First-principles data

selenium(IV) oxide (SeO2) in Aea2, #41 by HSE06+D3(BJ) (remark: without LO-TO splitting) -> top optical phonon 975 cm⁻¹
Zn3Mg2Se4Te in Imm2, #44, pressure: 8 GPa by r²SCAN (remark: without LO-TO splitting) -> top optical phonon 377 cm⁻¹
Ga2Al4N3As3 in Cm, -0.8% uniaxial strain along [100] by PET-MAD-S 1.6 (machine-learned potential) (remark: without LO-TO splitting) -> top optical phonon 703 cm⁻¹
AgZnVO4 in I-4, +1.6% biaxial strain in the (100) plane, other dimensions held by r²SCAN (remark: without LO-TO splitting) -> top optical phonon 845 cm⁻¹
MgZn5O6 in P3m1 by PBEsol (remark: without LO-TO splitting) -> top optical phonon 597 cm⁻¹
Ba2LaNbO6 in R-3, +0.8% biaxial strain in the (0001) plane by PBEsol (remark: without LO-TO splitting) -> top optical phonon 744 cm⁻¹
MgSrS2O8 in R-3, #148, (0001) biaxial strain, ε = +3% by r²SCAN (remark: without LO-TO splitting) -> top optical phonon 1172 cm⁻¹
Sc2Mg in Cmcm by PBEsol (remark: without LO-TO splitting) -> top optical phonon 265 cm⁻¹
Ca2Pt3Cu in R-3m by PBEsol (remark: without LO-TO splitting) -> top optical phonon 249 cm⁻¹
IrCsTe2 in P-3m1, #164 by PBEsol (remark: without LO-TO splitting) -> top optical phonon 179 cm⁻¹
aluminum antimonide (AlSb), (001) biaxial strain, ε = -3.6% by HSE06 (remark: without LO-TO splitting) -> top optical phonon 339 cm⁻¹ [measured: unstrained AlSb (F-43m): highest zone-centre phonon = 319 cm⁻¹ (infrared reststrahlen reflectivity)]
MoNb in Imma, #74 by HSE06 (remark: without LO-TO splitting) -> top optical phonon 259 cm⁻¹
GaAl3AsSb3 in Amm2 by N12 (remark: without LO-TO splitting) -> top optical phonon 351 cm⁻¹
zinc(II) oxide (ZnO) by LDA (remark: without LO-TO splitting) -> top optical phonon 552 cm⁻¹ [measured: highest zone-centre phonon = 551.7 cm⁻¹ (single crystal, 10 K, inelastic neutron scattering)]
Al4PtRh3 in Pmmm, #47, pressure: 6 GPa by r²SCAN (remark: without LO-TO splitting) -> top optical phonon 353 cm⁻¹
ZnHg2CdS4 in P3m1, #156 by PET-OMAD-S (machine-learned potential) (remark: without LO-TO splitting) -> top optical phonon 316 cm⁻¹
ordered In0.5Al0.5Sb in R3m, #160 by PET-MAD-S 1.6 (machine-learned potential) (remark: without LO-TO splitting) -> top optical phonon 317 cm⁻¹
ZrS2 in R-3m, at 2 GPa by r2SCAN+D3(BJ) (remark: without LO-TO splitting) -> top optical phonon 337 cm⁻¹ [measured: ZrS2 (1T trigonal (phase I), P-3m1) at ambient pressure: highest zone-centre phonon = 332.7 cm⁻¹ (powder, Raman scattering)]
mercury(I) fluoride (HgF) in I4/mmm, #139, pressure: 4 GPa by rVV10 (remark: without LO-TO splitting) -> top optical phonon 311 cm⁻¹
RuMn2Cr in Fm-3m, #225, at the lattice parameters of CrMn2Ni by PBEsol (remark: doubtful; without LO-TO splitting) -> top optical phonon 264 cm⁻¹
Bi3SbSe2Te4 in R3m, #160, uniaxial strain ε = -0.75% along [1-100] by r2SCAN+D3(BJ) (remark: without LO-TO splitting) -> top optical phonon 176 cm⁻¹
SnZnSc2O6 in R3, #146, uniaxial strain ε = -1% along [0001] by r²SCAN (remark: without LO-TO splitting) -> top optical phonon 652 cm⁻¹
Al2GaIn3As6 in Pmm2, #25 by r²SCAN (remark: without LO-TO splitting) -> top optical phonon 349 cm⁻¹
BaCaAuAg in Amm2 by PET-OMAD-S (machine-learned potential) (remark: without LO-TO splitting) -> top optical phonon 151 cm⁻¹